Calculated properties

Ti3SeS2 (Cm)
functional: DFT-PBEsol
closest atom–atom distance: 2.423 Å

wurtzite CdSe (P63mc)
functional: optB88-vdW
remark: doubtful: it includes the strain energy of another functional's geometry
formation enthalpy: -0.6 eV/atom
experimental value: formation enthalpy -143.8 kJ/mol, or -0.7452 eV/atom (α, 298.15 K, second law evaluation, transpiration vapour pressure)

CoB (Pnma), (001) face, t_film = 7.8 Å
functional: SevenNet-0 (machine-learned potential)
surface formation energy: 2.6 J/m²

wurtzite CdS (P63mc)
functional: DFT-PBEsol
remark: doubtful
total (electronic + ionic) dielectric constant: 10
experimental value: static permittivity 9.53 (compressional-mode transducer orientation)

ScGaAl2O6 (R3), Ge substituting for Ga, 1 in 4
functional: DFT-PBEsol
substitution energy: 2.4 eV

CsNC (Amm2)
functional: DFT-r2SCAN
unit cell dimension a: 4.042 Å
length of lattice vector b: 5.804 Å
unit cell dimension c: 6.547 Å
mass per unit volume: 3.437 g/cm^3
average nearest-neighbor distance: 1.869 Å
closest atom–atom distance: 1.170 Å
experimental value: CsNC (Pm-3m): density 3.34 g/cm³

zinc-blende GaP, (110) face, t_film = 5.8 Å
functional: DFT-r2SCAN
remark: doubtful: it includes the strain energy of another functional's geometry
surface formation energy: 1.0 J/m²
experimental value: surface energy 0.94 J/m² ((110) face, fracture energy, fracture experiments)

Na2CuTiS4 (P-6m2), vanadium atom occupying a Ti lattice site, site fraction 1/4
functional: PET-MAD-S 1.6 (machine-learned potential)
substitution energy: 1.2 eV

ordered Ga0.5Al0.5N (C222), -1.5% biaxial epitaxial strain on (110), i.e. {100} referred to the cubic parent cell
functional: DFT-PBEsol
unit cell dimension a: 4.377 Å
length of lattice vector b: 4.513 Å
unit cell dimension c: 4.356 Å

Bi2Te3 (R-3m), sheet, 1 layer
functional: LDA (VWN)
calculated minimum direct energy gap: 1.220 eV
experimental value: bulk Bi2Te3 (R-3m): smallest direct gap 0.18 eV

ordered Hf0.5Zr0.5N (Pmmn)
functional: DFT-r2SCAN
remark: doubtful: it includes the strain energy of another functional's geometry
formation enthalpy: -1.9 eV/atom

InGa3Sb4 (P-43m), neutral Sb vacancy, 32-atom cell
functional: DFT-PBE
calculated occupied-unoccupied gap: 0.000 eV

Cu2GaBSe4 (I-4)
functional: PBE+D3(BJ)
elastic-constant Debye temperature TD: 304.0 K

β-Ga2O3 (C2/m), (100) face, t_film = 18.2 Å
functional: DFT-PBE
surface formation energy: 0.5 J/m²

Ti2BiAlO6 (R3)
functional: SevenNet-0 (machine-learned potential)
formation enthalpy: -2.4 eV/atom

In2Al3As5 (Imm2), (100) surface, 6.2 Å film
functional: MS2
electron affinity (EA): 4.9 eV

AlAs, (110)-oriented film, ~12 Å thick, outermost As replaced by P
functional: DFT (LDA)
calculated minimum direct energy gap: 1.525 eV

hexagonal Ag2O, Cd atom occupying an Ag lattice site (CdAg), site fraction 1/18
functional: DFT-PBEsol
substitution energy: -1.4 eV

AlInGaAs3 (Cc)
functional: DFT-PBEsol
electron band mass: 0.04 m₀

Zr4CAs4 (I4/mmm), (100) face, t_film = 9.3 Å
functional: DFT-PBEsol
electron affinity (EA): 4.2 eV

Al2InGa3Sb6 (Cm), (010) face, t_film = 19.7 Å
functional: DFT-r2SCAN
average nearest-neighbor distance: 2.667 Å
extent of the slab's atomic coordinates along the surface normal: 18.49 Å
closest atom–atom distance: 2.632 Å

In (Im-3m), (110) surface, 10.8 Å film
functional: DFT-PBE
average nearest-neighbor distance: 3.231 Å
extent of the slab's atomic coordinates along the surface normal: 7.886 Å
closest atom–atom distance: 3.196 Å

Hf4Zr4C3N5 (P1), neutral Zr vacancy (VZr) (site 2 of 4), 32-atom supercell
functional: DFT-PBEsol
average nearest-neighbor outward relaxation at the defect site: 0.098 Å
maximum host-atom displacement Δr_max: 0.125 Å

SrCl2 (Pnnm), (010) face, t_film = 10.0 Å
functional: DFT-PBEsol
average nearest-neighbor distance: 2.823 Å
extent of the slab's atomic coordinates along the surface normal: 8.957 Å
closest atom–atom distance: 2.790 Å

ordered Sn0.125Si0.875 (P-43m), neutral Si on the Sn site (SiSn), 64-atom supercell
functional: HSE06@PBE
calculated largest gap near EF: 0.875 eV
calculated occupied-unoccupied gap: 0.875 eV

C54 TiSi2, Nb atom occupying a Ti lattice site (NbTi), 25% Nb substitution
functional: RPBE
electronic density of states near the Fermi level (within about 0.4 eV): 0.304 states/eV per atom

HfSi2N4 (R3m)
functional: DFT (LDA)
highest Gamma-point phonon wavenumber of the calculated cell: 971.0 1/cm

ordered Hg0.4Mg0.3Zn0.3S0.4Te0.6 (Pm)
functional: WC
remark: doubtful: it includes the strain energy of another functional's geometry
formation enthalpy: -0.4 eV/atom

SnSi2O6 (C222)
functional: DFT-PBEsol
electron band mass: 1.43 m₀

NbSe2 (P63/mmc), nanosheet, 1-layer slab
functional: DFT-PBEsol
work function φ: 5.5 eV
experimental value: NbSe2 (P63/mmc): work function 5.9 eV

ordered NbAs0.5P0.5 (Pc), Ti atom occupying a Nb lattice site (TiNb) (site 1 of 2), site fraction 1/16
functional: DFT-PBEsol
calculated occupied-unoccupied gap: 0.000 eV

PdTiMoS6 (Cm), As atom occupying a S lattice site (AsS) (site 4 of 6), site fraction 1/18
functional: rev-vdW-DF2
remark: doubtful: it includes the strain energy of another functional's geometry
substitution energy: 1.4 eV